Computed values

According to r2SCAN meta-GGA, CdZn3Si2O8 in R-3m, rhombohedral has an average volume per atom of 10 Å3/atom.
According to optB86b-vdW, PtRhCu2 in Cmmm, orthorhombic (lattice parameters set to PtAgCu2 values) has a density of states N(E) averaged over approximately E_F ± 0.2 eV of 1.581 states/eV per atom, a Fermi velocity averaged over the Fermi surface of 2.490 10⁵ m/s and a max. atomic spin moment m_s of 0.000 Bohr magnetons.
At the GGA-PBEsol level, LiBiTe2 in R-3m, rhombohedral (remark: without LO-TO splitting) shows a highest phonon wavenumber at q = 0 (without LO–TO splitting) of 202 cm^-1.
According to TASK, Ga3BN2P2 in P-4m2, tetragonal (remark: doubtful) has a hole eff. mass (directional harmonic avg.) of 0.313 m_e.
At the SCAN+rVV10 level, Li5Ga4 in P-3m1, trigonal (remark: doubtful: it includes the strain energy of another functional's geometry) shows a formation energy per atom of -0.4 eV atom⁻¹.
At the r2SCAN meta-GGA level, RbKZn2P2 in P-3m1, trigonal shows a formation energy per atom of -0.6 eV atom⁻¹.
According to GGA-PBEsol, Ge2N2O in Cmc21, orthorhombic has a static dielectric constant of 8.
According to r2SCAN meta-GGA, Ag2BiAsO6 in C2, monoclinic (uniaxial ε_[100] = +2.4%, ε_⊥ = 0) has a strain-induced change in total energy of 5.189 meV/atom and an axial stress under uniaxial loading (tensile positive) of 4.936 GPa.
At the Stillinger-Weber (force field) level, Zn5S4Te in P3m1, trigonal (-3% strain applied along the [1-100] axis) shows a strain-induced change in total energy of 7.426 meV/atom and an axial stress under uniaxial loading (tensile positive) of -3.480 GPa.
According to r2SCAN meta-GGA, Sc2AgAl in P4/mmm, tetragonal has an in-plane ρλ product of 17.33 10⁻¹⁶ Ω m² and a c-axis resistivity–mean free path product of 12.71 10⁻¹⁶ Ω m².
At the GGA-PBEsol level, BiPO4 in Cmcm, orthorhombic shows a compression modulus of 83 GPa. Experiment gives BiPO4 (monazite-type monoclinic (phase II), P21/c) a bulk modulus of 101 GPa (300 K, high-pressure powder XRD).
According to vdW-DF2, Ge2Si3 in Cm has a formation energy per atom of 0.0 eV atom⁻¹.
According to GGA-PBEsol, W2RuNi in I4/mmm, tetragonal has a calculated energy gap of 0.0 eV.
At the PET-OMAD-S (machine-learned potential) level, CdZnS2 in P3m1, trigonal shows an average volume per atom of 22 Å3/atom.
At the GGA-PBEsol level, 3R delafossite YCuO2 shows an average volume per atom of 15 Å3/atom.
At the DFT-LDA level, Ag2CuGaF6 in C2/m, monoclinic (remark: doubtful) shows a hole eff. mass (directional harmonic avg.) of 2.749 m_e.
According to GGA-PBEsol, Nb3Si2 in P4/mbm, tetragonal has a formation energy per atom of -0.7 eV atom⁻¹.
According to GGA-PBEsol, CrCo4 in I4/m, tetragonal (remark: doubtful) has a net spin moment of 0.7 μB per atom.
At the PET-MAD-S 1.6 (machine-learned potential) level, Na4CsI5 in Immm (remark: without LO-TO splitting) shows a highest phonon wavenumber at q = 0 (without LO–TO splitting) of 158 cm^-1.
According to SCAN+rVV10, NiCoS2 in P-4m2, tetragonal has a density of states N(E) averaged over approximately E_F ± 0.4 eV of 0.652 states/eV per atom, a spin polarization near E_F of 3.89 % and a max. atomic spin moment m_s of 1.860 Bohr magnetons.
At the r²SCAN0 level, Sc2S3 in Fddd shows a calculated energy gap of 2.8 eV. Experiment gives Sc2S3 (Fddd) a band gap of 2.8 eV.
According to r2SCAN meta-GGA, CoMn in Pm-3m, cubic has a density of states N(E) averaged over approximately E_F ± 0.2 eV of 0.752 states/eV per atom, a Fermi velocity averaged over the Fermi surface of 3.619 10⁵ m/s, a spin polarization near E_F of 83.90 % and a max. atomic spin moment m_s of 3.075 Bohr magnetons.
According to GGA-PBEsol, InAl3Sb4 in I-42m, tetragonal (remark: doubtful) has a mean electronic dielectric constant ε_∞ of 13.04 and a long-wavelength refractive index n_∞ averaged over polarisation directions of 3.612.
At the HSE06 hybrid DFT level, In3GaSeS3 in Pm (-3% biaxial strain in the (001) plane) shows a softest optical mode frequency at q = 0 (negative if unstable) of 44.26 cm^-1.
At the r2SCAN meta-GGA level, B20 NiSi (-2.4% strain applied along the [111] axis) shows a density of states N(E) averaged over approximately E_F ± 0.2 eV of 0.303 states/eV per atom, a strain-induced change in total energy of 4.199 meV/atom and an axial stress under uniaxial loading (tensile positive) of -4.600 GPa.
According to HSE06 hybrid DFT, TiWCN in Amm2, orthorhombic has a net spin moment of 0.2 μB per atom.
At the GGA-PBEsol level, Cd5S2Te3 in Imm2, orthorhombic shows a softest optical mode frequency at q = 0 (negative if unstable) of 29.54 cm^-1, a mean phonon thermal conductivity κ_ph at a temperature of 300 K of 3.355 W/m·K and a κ_l,avg (300 K, no isotope scattering) of 3.391 W/m·K.
At the r2SCAN meta-GGA level, Pd3Ag in Pm-3m (-1.5% biaxial strain in the (001) plane) (remark: without LO-TO splitting) shows a highest phonon wavenumber at q = 0 (without LO–TO splitting) of 216 cm^-1.
At the r2SCAN meta-GGA level, SrAgSeCl in P4/nmm (on the lattice of SrAgTeCl) (remark: without LO-TO splitting) shows a highest phonon wavenumber at q = 0 (without LO–TO splitting) of 229 cm^-1.
According to r²SCAN+D4, Ca2SF2 in P-3m1, trigonal (remark: without LO-TO splitting) has a highest phonon wavenumber at q = 0 (without LO–TO splitting) of 333 cm^-1.
According to r2SCAN meta-GGA, VNi6Bi in P4/mmm (-3% biaxial strain in the (001) plane) has an average volume per atom of 12 Å3/atom.
At the SevenNet-l3i5 (machine-learned potential) level, CoNiCu4 in P4/mmm, tetragonal shows an average volume per atom of 12 Å3/atom.